FeCl$_{3}$ (Cm, #8)
functional: r2SCAN
volume: 25.7 Å³/atom
expt.: FeCl3 (R-3): volume 23.04 Å³/atom (diffraction)

PtF$_{4}$ (C2/c, #15), NSP calculation
functional: r2SCAN+rVV10
volume: 13.9 Å³/atom
expt.: PtF4 (Fdd2): volume 12.71 Å³/atom (293 K, diffraction)

BaAg2P4 (I4/mmm)
functional: r2SCAN
volume: 22.3 Å³/atom

Ba$_{3}$Sn$_{2}$O$_{5}$(OH)$_{4}$ (C2, #5)
functional: r2SCAN+rVV10
volume: 12.1 Å³/atom

K$_{2}$Cr$_{3}$SbO$_{8}$ (P2$_{1}$/c, #14)
functional: r2SCAN+U
volume: 14.1 Å³/atom

ScMn$_{8}$Ge$_{4}$ (P6/mmm, #191)
functional: r2SCAN
volume: 14.7 Å³/atom

NaTlCr2O4 (C2/m)
functional: PBE
volume: 12.4 Å³/atom

RaBaHf$_{2}$O$_{6}$ (P4/mmm, #123)
functional: r2SCAN
volume: 14.8 Å³/atom

La$_{2}$Ni$_{3}$ (Cmce, #64)
functional: r2SCAN
volume: 18.9 Å³/atom
expt.: volume 19.68 Å³/atom (diffraction)

Ra$_{2}$TiTaO$_{6}$ (Fm-3m, #225)
functional: HSE06
volume: 14.0 Å³/atom

LuRhB (I41md)
functional: r2SCAN
volume: 15.4 Å³/atom

MoOCl$_{2}$ (C2/m, #12)
functional: r2SCAN+rVV10
volume: 18.9 Å³/atom